Simulation summary

crystal  space group  system  method  volume per atom [Å³/atom]  experiment
orthorhombic Sc2YBAs4  Pmmm  at 5 GPa  DFT-PBE  19.0  -
monoclinic NiCuSe2S2  P2/m  +1% uniaxial strain along [001]  DFT-PBEsol  16.7  -
InGaN2  Pmn21  -  DFT-r2SCAN  13.3  -
MgGeO3  C2/m  -  optB88-vdW  10.6  MgGeO3 (C2/c): volume 10.88 Å³/atom (293 K, diffraction)
tetragonal NaCo2BiO6  P4mm  -  PBE+U  12.8  -
monoclinic Ga3Al4P2As5  Cm  -1% biaxial strain in the (010) plane  DFT-PBEsol  21.8  -
orthorhombic Y2TaNbO8  C222  -1.2% uniaxial strain along [001]  DFT-PBE  14.9  -
tetragonal PtPb4  P4/nbm  -  DFT-PBEsol  26.7  volume 26.55 Å³/atom (diffraction)
orthorhombic AsTaF8  Cmmm  -  PBE+D3(BJ)  15.2  -
Ca3Ga  Fm-3m  at 4 GPa  MACE-MPA-0 (machine-learned potential)  26.1  -
rock-salt PbTe  Fm-3m  at 3 GPa  GFN1-xTB (tight binding)  29.3  PbTe (Fm-3m) at ambient pressure: volume 33.36 Å³/atom (120 K, diffraction)
cubic HgSb3  Pm-3m  -  PET-OMAD-S (machine-learned potential)  25.6  -
hexagonal Ag3Sn  P-6m2  at 2.5 GPa  PBE+D3  18.8  Ag3Sn (Pmmn) at ambient pressure: volume 18.49 Å³/atom (diffraction)
TiGeSiO6  P2  -  MACE-MPA-0 (machine-learned potential)  17.0  -
Ti2MoRu  P2/m  -  DFT-PBE  15.3  -
Sn3Si3C4Ge2  P3m1  -  PET-MAD-S 1.6 (machine-learned potential)  16.3  -